DFT results

Rb5Au3S4 (space group C2)
functional: r²SCAN+rVV10
formation enthalpy: -0.92 eV per atom

PbTl4Se4 (space group P21/c)
functional: r²SCAN+rVV10
density: 8.09 g/cm³
cohesive energy (E_coh): 2.98 eV per atom

PdMnCs2F6 (space group Fm-3m)
functional: r²SCAN+U
maximum magnetic moment on an individual atom: 4.15 Bohr magnetons
magnetization: 0.21 T
min(E_non-FM) − EFM: 49 meV per magnetic atom

CrRbCl3 (space group Pm-3m)
functional: DFT-PBE
calculated band gap: 0.00 eV

Fe3NiLi2F12 (space group P2)
functional: r²SCAN+U
density: 3.93 g/cm³

Cs2Zn2BeSe4 (space group C222)
functional: r²SCAN+rVV10
volume per atom: 27.1 Å3/atom

CrK3F6 (space group Fm-3m)
functional: r²SCAN+U+rVV10
remark: the magnetic order is undecided
maximum magnetic moment on an individual atom: 2.39 Bohr magnetons
magnetization: 0.21 T
min(E_non-FM) − EFM: 0.0 meV per magnetic atom

ZnMoO4 (space group P2/c)
functional: r²SCAN+D4
calculated band gap: 2.51 eV
experiment: band gap 3.22 eV (wolframite)

WLaN3 (space group C2/m)
functional: DFT-r2SCAN
calculated band gap: 2.23 eV
experiment: WLaN3 (R3c): band gap 1.2 eV (powder)

Li2Te (space group P4/nmm)
functional: HSEsol
calculated min. direct gap: 3.07 eV
density: 3.77 g/cm³
signed distance to the hull of all other phases (positive above): 51 meV atom⁻¹
experiment: Li2Te (fluorite, Fm-3m): density 3.39 g/cm³ (X-ray)

Co4Mn11O24 (space group Pmn21)
functional: r²SCAN+U
remark: the magnetic order is undecided
net magnetic moment μ: 0.64 Bohr magnetons per atom

InYb2Br5 (space group I4/mcm)
functional: r²SCAN+rVV10
formation enthalpy: -1.80 eV per atom

FeMo2O6 (space group P42/mnm)
functional: r²SCAN+U
current spin polarization along the optimal direction: 0.0 %
maximum altermagnetic splitting ΔE_max: 0.00 eV
avg. altermagnetic splitting ΔE_avg: 0.000 eV
energy by which the lowest altermagnetic ordering is favored over its best non-AM competitor: -38.4 meV per magnetic atom

TiCu2Rb2Se4 (space group P42/mcm)
functional: DFT-PBE
formation enthalpy: -0.96 eV per atom

Tc2SrBaO6 (space group P4/mmm)
functional: DFT-HSE06
density: 6.79 g/cm³
signed distance to the hull of all other phases (positive above): 6 meV atom⁻¹

Sn3Pb2NbCs2 (space group Cmcm)
functional: DFT-r2SCAN
net magnetic moment μ: 0.00 Bohr magnetons per atom